When FeSe2 in I-42d is calculated with r2SCAN, the largest atomic moment is 2.90 μB, the magnetisation is 0.00 T, the size of the spin polarisation at Fermi level is 0.00 % and the lead of parallel spins over the best other order is -263 meV per magnetic atom.
We ran r2SCAN on ScMn5 in Amm2 and found that its largest atomic moment is 3.65 μB, its magnetisation is 0.00 T, its size of the spin polarisation at Fermi level is 0.00 % and its lead of parallel spins over the best other order is -288.3 meV per magnetic atom.
When HfFeP in P-62m is calculated with r2SCAN, the largest atomic moment is 1.99 μB, the magnetisation is 0.00 T, the size of the spin polarisation at Fermi level is 0.00 % and the lead of parallel spins over the best other order is -65 meV per magnetic atom.
Experiment gives NaCrTe2 (P-3m1) a saturation moment per atom of 0.65 μB (single crystal, in a saturating field, 2 K, SQUID magnetometry). We ran r2SCAN+rVV10 on NaCrTe2 in Fd-3m and found that its largest atomic moment is 3.27 μB, its magnetisation is 0.34 T and its lead of parallel spins over the best other order is 24 meV per magnetic atom.
When CaV4CoInSi in Pmma is calculated with r2SCAN, the largest atomic moment is 0.97 μB, the magnetisation is 0.00 T, the size of the spin polarisation at Fermi level is 0.00 % and the lead of parallel spins over the best other order is -27 meV per magnetic atom.
When Sr2NiIrO6 in C2/m is calculated with r2SCAN+U, the largest atomic moment is 1.69 μB, the magnetisation is 0.00 T and the lead of parallel spins over the best other order is -13 meV per magnetic atom.
We ran r2SCAN+U on BiMn2O6 in P-31m and found that its largest atomic moment is 2.56 μB, its magnetisation is 0.00 T and its lead of parallel spins over the best other order is -11 meV per magnetic atom.
When CoNi4GeTe2 in R-3m is calculated with r2SCAN, the largest atomic moment is 1.46 μB, the magnetisation is 0.00 T, the size of the spin polarisation at Fermi level is 0.00 % and the lead of parallel spins over the best other order is -19 meV per magnetic atom.
When Mn6SiB in Pmc21 is calculated with r2SCAN, the largest atomic moment is 3.25 μB, the magnetisation is 0.00 T and the size of the spin polarisation at Fermi level is 0.00 %.
When Mn2Au2O5 in C2 is calculated with r2SCAN+U, the largest atomic moment is 2.79 μB, the magnetisation is 0.00 T and the lead of parallel spins over the best other order is -3 meV per magnetic atom.
When MnPtO4 in I41md is calculated with r2SCAN, the largest atomic moment is 2.40 μB, the magnetisation is 0.00 T and the lead of parallel spins over the best other order is -34 meV per magnetic atom.
When CrZr2AsSe4 in P3m1 is calculated with r2SCAN+rVV10 (remark: the magnetic order is undecided), the largest atomic moment is 2.89 μB, the magnetisation is 0.18 T, the size of the spin polarisation at Fermi level is 16 % and the lead of parallel spins over the best other order is 0.0 meV per magnetic atom.